DFT results

crystal	symmetry	system	theory	remark	result	experimental value
BGaInP₃	P6₃mc	-	HSE12	-	calculated smallest direct gap 0.935 eV	-
Cd6S2Te3Se	P1	on the lattice of Hg6S2Te3Se	hybrid DFT (HSE06)	-	calculated smallest direct gap 1.414 eV	-
chalcopyrite BCuS₂	-	-	HISS	-	calculated smallest direct gap 3.234 eV	optical gap 3.61 eV (at an unstated temperature, by diffuse reflectance, on a powder)
ordered Sn₀.₂₅Si₀.₇₅	P2/m	-	hybrid DFT (HSE06)	-	calculated smallest direct gap 0.628 eV	-
NaRhS₂	P3̄m1	-	r2SCAN+D3(BJ)-ATM	-	calculated smallest direct gap 1.373 eV	-
ordered AlP₀.₅As₀.₅	P4̄m2	under uniaxial strain of +1.2% in the [001] direction	AM05	-	calculated smallest direct gap 1.458 eV	-
F₄H₂Hg	C2/m	-	PBE0	-	calculated smallest direct gap 5.531 eV	-
Cl₄FrK₃	Cmmm	-	rev-vdW-DF2	-	calculated smallest direct gap 4.546 eV	-
Li2TiCl6	R-3	on the lattice of Li2HfCl6	HSE06+D3	-	calculated smallest direct gap 3.634 eV	-
F₂O₆P₂Ti	P3̄m1	+1.5% biaxial strain parallel to (0001)	rVV10	-	calculated smallest direct gap 2.170 eV	-
SrZrF6	Cmme	on the lattice of BaZrF6	hybrid DFT (HSE06)	-	calculated smallest direct gap 8.501 eV	-
ordered InP₀.₈As₀.₂	Imm2	-	DFT (PBEsol)	-	calculated smallest direct gap 0.330 eV	-
h-BN	P6₃/mmc	+3% [112̄0]/[11̄00] shear strain	non-SCC DFTB+LJ (tight binding)	-	calculated smallest direct gap 3.947 eV	BN (hexagonal (h-BN), P63/mmc): smallest direct gap 6.4 eV (film, 300 K, photocurrent spectroscopy)
Cu₂MgS₄Si	I4̄2m	-	ωB97X	-	calculated smallest direct gap 7.777 eV	Cu2MgS4Si (Pmn21): optical gap 3.2 eV (at an unstated temperature, by diffuse reflectance)
Ge2SSe3	Cm	-2.4% biaxial strain in the (001) plane	GW (G₀W₀@r2SCAN)	-	calculated smallest direct gap 2.700 eV	-
AsB₄N₂P	R3m	under uniaxial strain of +2.4% in the [112̄0] direction	DFT (r2SCAN)	-	calculated smallest direct gap 0.553 eV	-
InScTe₃	P2₁/m	-	DFT (r2SCAN)	-	calculated smallest direct gap 0.863 eV	-
Mg₅SSeTe₃	R3m	under uniaxial strain of -1.6% in the [0001] direction	hybrid DFT (HSE06)	-	calculated smallest direct gap 2.606 eV	-
CdPb₄Te₅	R3̄m	-	DFT (r2SCAN)	-	calculated smallest direct gap 1.096 eV	-
Ca₂O₄Pd	Cmmm	-	hybrid DFT (HSE06)	-	calculated smallest direct gap 3.210 eV; hole mass (harmonic mean over directions) 1.553 m_e	-
Ge₄N₈SiSn	R3m	-	hybrid DFT (HSE06)	-	calculated smallest direct gap 2.834 eV	-
ordered Ga₀.₅Al₀.₅As	P3m1	-	hybrid DFT (HSE06)	-	calculated smallest direct gap 1.597 eV	-
Na2ScInI6	R3	-	hybrid DFT (HSE06)	-	calculated smallest direct gap 2.785 eV	-
Ga₂InN₄Y	P3m1	-	hybrid DFT (HSE06)	-	calculated smallest direct gap 1.833 eV; hole mass (harmonic mean over directions) 0.690 m_e	-
O₄SnZr	I4̄m2	+0.8% biaxial strain parallel to (001)	DFT (LDA)	-	calculated smallest direct gap 3.386 eV	-
Sb₂SnTe₄	R3̄m	-	LC-ωPBE	-	calculated smallest direct gap 3.521 eV	-
FLaPbS₂	P4/nmm	with the lattice vectors of BaLaS₂F	DFT (PBEsol)	doubtful: the gap is so narrow that the bands may be crossed or inverted	calculated smallest direct gap 0.610 eV	-
HfO₈Si₂Sn	P2/m	-	hybrid DFT (HSE06)	-	calculated smallest direct gap 3.810 eV	-
AsCuN₂	I4̄2d	with the lattice vectors of CuPN₂	GAM	-	calculated smallest direct gap 1.153 eV	-
AuC₂N₃	Cmcm	-2.4% biaxial strain parallel to (001)	evGW@r2SCAN	-	calculated smallest direct gap 4.571 eV	-
As₂S₆Ti	R3	-	HSE06+D3	-	calculated smallest direct gap 2.329 eV	-
Ba₃Nb₂O₉Sr	P3̄m1	under uniaxial strain of +3% in the [112̄0] direction	evGW0@r2SCAN	-	calculated smallest direct gap 4.812 eV	-